trigonal Cd2MgS3 (P-3m1), ε_biax = +1.5% in the (0001) plane | PET-MAD-S 1.6 (machine-learned potential) | cell volume per atom: 19.7 Å3/atom
tetragonal BaCaN2Sb2 (P-4m2) | PET-MAD-S 1.6 (machine-learned potential) | cell volume per atom: 22.1 Å3/atom
hexagonal titanium monoxide (TiO) (P-62m), ε_biax = -0.8% in the (10-10) plane | hybrid DFT (HSE06) | cell volume per atom: 10.0 Å3/atom; vs experimental value: unstrained TiO (Fm-3m): volume = 9.89 Å³/atom (diffraction)
CuAlSiO4 (Imma) | MACE-MPA-0 (machine-learned potential) | cell volume per atom: 9.7 Å3/atom
pyrite-type silica (Pa-3), at 1.5 gigapascals | PET-OMAD-S (machine-learned potential) | cell volume per atom: 7.3 Å3/atom; vs experimental value: SiO2 (P3221) at ambient pressure: volume = 12.56 Å³/atom (diffraction)
aluminum antimonide (AlSb) | DFT (PBEsol) | cell volume per atom: 29.2 Å3/atom; vs experimental value: volume = 28.86 Å³/atom (diffraction)
rhombohedral Be2Cd3S4Te (R3m) | DFT (PBEsol) | cell volume per atom: 22.0 Å3/atom
rhombohedral AlGaO3 (R3c) | DFT (r2SCAN) | cell volume per atom: 9.0 Å3/atom
trigonal HfO9Sr3Ti2 (P-3m1) | DFT (r2SCAN) | cell volume per atom: 12.6 Å3/atom
cubic AsCl6Cs2Na (Fm-3m) | AM05 | cell volume per atom: 29.9 Å3/atom
HfNF (R-3m) | r²SCAN+rVV10+SOC | cell volume per atom: 11.4 Å3/atom
Sr2ScAgF8 (I4/mmm) | r²SCAN+D3(BJ)-ATM | cell volume per atom: 14.3 Å3/atom
tetragonal B2NP (P-4m2) | DFT (PBEsol) | cell volume per atom: 8.6 Å3/atom
tetragonal PtTi2V (P4/mmm) | r²SCAN+SOC | cell volume per atom: 15.1 Å3/atom
tetragonal BeLi2SiTe4 (I-4) | PET-OMat-S (machine-learned potential) | cell volume per atom: 27.9 Å3/atom
trigonal Cd3HgSTe3 (P3m1) | DFT (PBEsol) | cell volume per atom: 31.8 Å3/atom